Simulation summary

Pb3Si (R3m, #160) by PBE -> V/N 37.2 Å^3/atom
Sr2ZrTiO6 (P4mm, #99) by MACE-MPA-0 (machine-learned potential) -> V/N 13.7 Å^3/atom
Cu2GaAlS4 (I-4, #82), ε_biax = +1.5% in the (001) plane by PET-OMAD-S+D3(BJ) (machine-learned potential) -> V/N 17.8 Å^3/atom
TiSnS4 (Pc) by PBEsol -> V/N 19.0 Å^3/atom
LiInSi2O6 (Pmm2) by PBEsol -> V/N 10.3 Å^3/atom [experimental value: LiInSi2O6 (C2/c): volume 11.19 Å³/atom (diffraction)]
SnBiSbS4 (I-4m2, #119) by PBEsol -> V/N 24.9 Å^3/atom
HfWO4 (Cmmm, #65), ε_biax = -1.5% in the (001) plane by BLYP -> V/N 12.3 Å^3/atom
CuSbS2 (Pnma), +0.5% uniaxial strain along [001] by PET-OMat-S (machine-learned potential) -> V/N 21.3 Å^3/atom [experimental value: unstrained CuSbS2 (Pnma): volume 20.69 Å³/atom (diffraction)]
HfZr3WC5 (R3m), +1.5% uniaxial strain along [11-20] by PET-OMAD-S (machine-learned potential) -> V/N 12.1 Å^3/atom
rhombohedral AlBiO3 (R3c) by PBEsol -> V/N 11.0 Å^3/atom
CdZnSeTe (R3m, #160) by Stillinger-Weber (force field) -> V/N 28.1 Å^3/atom
ZnBC (P-6m2, #187) by PBE -> V/N 10.8 Å^3/atom
RbKMnO2 (C2/c, #15) by PBE+U -> V/N 20.7 Å^3/atom
MnCdTe2 (R3m, #160), nonmagnetic calculation by PBEsol -> V/N 27.5 Å^3/atom
Sr4RhNbO8 (C2/m, #12) by PBE -> V/N 14.7 Å^3/atom
YMg2 (P6_3/mmc, #194) by PBE -> V/N 26.0 Å^3/atom [experimental value: volume 25.47 Å³/atom (diffraction)]
Nb3W3C2N4 (Cm), +0.75% biaxial strain in the (001) plane by SevenNet-0 (machine-learned potential) -> V/N 10.9 Å^3/atom
ordered Ta0.75Nb0.25C (Cmmm, #65), -1.5% strain applied along the [001] axis by PBE -> V/N 11.1 Å^3/atom
zinc metasilicate (Cm, #8) by PBEsol -> V/N 9.9 Å^3/atom [experimental value: ZnSiO3 (C2/c): volume 11.05 Å³/atom (diffraction)]
ordered GaP0.6As0.4 (R3m, #160) by SevenNet-l3i5 (machine-learned potential) -> V/N 21.9 Å^3/atom
KYCuO3 (Imm2, #44) by PBEsol -> V/N 13.1 Å^3/atom
Sc2Ti2O7 (C2/m, #12), -0.75% strain applied along the [100] axis by rigid-ion Morse (force field) -> V/N 13.2 Å^3/atom
CaCN2 (R-3m) by r2SCAN -> V/N 14.5 Å^3/atom [experimental value: volume 14.54 Å³/atom (diffraction)]
α-manganese dioxide, nonmagnetic calculation by r2SCAN -> V/N 10.7 Å^3/atom [experimental value: MnO2 (I4/m): volume 11.43 Å³/atom (diffraction)]